Q: What does LDA give for In_{Pb} (site 1 of 2) in Pb4SnSe5 in #139 (25% In)?
A: The theoretical highest occupied to lowest unoccupied eigenvalue gap is 0.000 eV.

Q: What does PBEsol give for Bi_{Te} in a sheet of ZrSeTe (under -2% of biaxial strain in its plane, 25% Bi)?
A: The density of electronic states g(E) within roughly 0.4 eV on either side of the Fermi level is 0.375 states/eV per atom.

Q: What does MACE-MPA-0 (machine-learned potential) give for Mg2AuCd in #225?
A: The bulk modulus B is 58 GPa.

Task: estimate the HSE06 result for InAl2N3 in #186.
Answer: theoretical widest band gap in the vicinity of the Fermi level 2.462 eV and theoretical highest occupied to lowest unoccupied eigenvalue gap 2.462 eV

In the lab, Ta0.5Hf0.5C (alloy, rock salt, Fm-3m) shows a density of 13.6 g/cm³ (X-ray diffraction).
Q: What does PBE give for HfTaC2 in #166?
A: The cell parameter a is 3.217 Å, the length of lattice vector c is 15.83 Å, the mass density is 13.47 g/cm3, the mean distance to the closest neighbouring atom is 2.264 Å and the minimum interatomic distance is 2.249 Å.

Task: estimate the PBE result for AgPTe3 in C2/m.
Answer: enthalpy of formation 0.09 eV per atom

In experiments on NaBaP (P-62m), the volume is 28.37 Å³/atom (diffraction).
Task: estimate the r2SCAN+D3(BJ)-ATM result for NaBaP in #189.
Answer: average volume per atom 28.0 Å³/atom

Q: What does PET-OMat-S (machine-learned potential) give for the TaTiSi2 (010) surface in #26 (10.0 Å film)?
A: The surface formation energy is 2.45 J/m2.

Experiment gives ZrAl3 (phase not stated) a work function of 3.31 eV (1400 K, approximate).
Q: What does PBEsol give for the tetragonal ZrAl3 (100) surface (10.0 Å film)?
A: The work function φ is 4.32 eV.

Task: estimate the PBE result for Ni2PdSb4 in #12 (remark: doubtful: it includes the strain energy of another functional's geometry).
Answer: E_mix (ref. Ni3Sb4 and Pd3Sb4, both C2/m) 4.184 meV per atom

Q: What does MACE-MPA-0 (machine-learned potential) give for a neutral Nb vacancy (next to 3 C and 3 N) in Ta2Nb3CN4 in Cm (30-atom cell, from the pure elements)?
A: The E_f is 3.15 eV.

Task: estimate the r2SCAN+D3(BJ) result for Hg substituting for Ga (site 2 of 4) in Ga4Se3S in P3m1 (1 in 16) (remark: doubtful: the moment doesn't fit the electron count, so bands are partly filled on this k-mesh).
Answer: total magnetic moment per cell 0.556 μ_B and maximum local spin moment 0.031 μ_B

Q: What does PBEsol give for Si_{N} (site 2 of 3) in B4N3P in #8 (1 in 15)?
A: The cell parameter a is 6.224 Å, the cell length b is 2.595 Å, the length of lattice vector c is 9.266 Å, the mean dopant–neighbour distance over the 3 closest atoms is 1.879 Å and the relative change in volume per atom is 5.421 %.

Q: What does PET-MAD-S 1.6+D3(BJ) (machine-learned potential) give for Zn_{Li} in Na2LiSbO4 in #187 (under -1% of biaxial strain in the (0001) plane (on the ordered crystal's own axes), 1 in 4)?
A: The energy of substitution is -0.66 eV.

Task: estimate the r2SCAN result for Ni2GeSi in #4.
Answer: density of electronic states g(E) within roughly 0.2 eV on either side of the Fermi level 0.344 states/eV per atom

Task: estimate the EAM (force field) result for Fe2CoPd in P4/mmm.
Answer: C44 98.71 GPa

Q: What does r2SCAN give for C substituting for N (site 3 of 4) in Y6InAlN8 in C2/m (6.25% C)?
A: The total magnetic moment per cell is 1 μ_B and the maximum local spin moment is 0.403 μ_B.

Q: What does r2SCAN give for the BeZnSnGeP4 (100) surface in #82 (13.5 Å film)?
A: The EA is 4.92 eV.

When Sr2MoO4 (I4/mmm) is measured, the band gap is 0 eV (a metal, no gap).
Q: What does PBE give for layered perovskite Sr2MoO4 in #139?
A: The theoretical band gap is 0.00 eV.

Q: What does LDA give for a (110)-oriented film of MgZnO2 (about 8 Å thick ({100} on the underlying cubic axes))?
A: The VBM depth below vacuum is 4.78 eV.

Q: What does PBE give for Zr substituting for Ta in TaNbP2 in Imm2 (1 in 9) (remark: doubtful: it includes the strain energy of another functional's geometry)?
A: The energy of substitution is -0.48 eV.

Task: estimate the SevenNet-0 (machine-learned potential) result for the (010) surface of Pb2SnS2Se in Cm (8.5 Å film).
Answer: surface formation energy 0.16 J/m2

Task: estimate the HSE03 result for Rb2TeBr3Cl3 in #42.
Answer: theoretical band gap 2.39 eV

Task: estimate the PBEsol result for neutral V_{Sb} in Ga2AlInAs2BiSb in #6 (32-atom cell).
Answer: average outward breathing displacement of the defect's nearest neighbours -0.251 Å and largest displacement of a host atom 1.428 Å